C10H26Cl2N6NiO8 (P-1): theory against experiment

Volume: calculated: r²SCAN+rVV10 8.9 Å³/atom | experiment: 9.46 Å³/atom (293 K, diffraction)